Formula & Symmetry & Case & experiment & Functional & Remark & Result \\
\hline
chalcopyrite AGSe & - & (211) facet & - & r²SCAN & - & surface energy 0.5 J/m² \\
Co₄BeSi₈ & Pm3̄m & - & - & r²SCAN & - & bulk modulus 200 GPa \\
VFe & I4/mcm & (001) facet & - & GGA-PBEsol & perhaps lowered by a distortion & surface energy 2.6 J/m² \\
hafnia & Pca2₁ & - & HfO2 (phase not stated): density 10 g/cm³ & derived from the RPA on the volume (on r²SCAN's orbitals) & - & density by the RPA 10.65 g/cm³ \\
MgO & Pm-3m & - & - & G0W0@r²SCAN & - & calculated least direct gap by G0W0 with spin-orbit coupling 6.51 eV; calculated excess of the least direct gap over the band gap by G0W0 with spin-orbit coupling 1.09 eV \\
CoAlB & Pmmn & - & - & r²SCAN & - & volume 10 Å³ per atom \\
Bi₂IrO₇ & P1̄ & - & - & r²SCAN+rVV10 & - & formation energy -0.9 eV per atom \\
V3WN4 & P-6m2 & - & - & r²SCAN & - & density 9.12 g/cm³; energy above competing phases 16 meV/atom; cohesive energy 6.26 eV/atom; states at Fermi level 0.31 per eV per atom \\
AlSiNSeF₂ & Cc & - & - & r²SCAN+rVV10 & - & formation energy -2.2 eV per atom \\
CsAg(NO₃)F & P6̄m2 & (112̄2) facet & - & r²SCAN & - & surface energy 0.2 J/m² \\
manganese orthosilicate & Fddd & - & - & HSE & - & net magnetic moment 0.0 μB per atom \\
VF2 & P42/mnm & - & volume 12.44 Å³/atom (diffraction) & r²SCAN+U & - & volume 13 Å³ per atom \\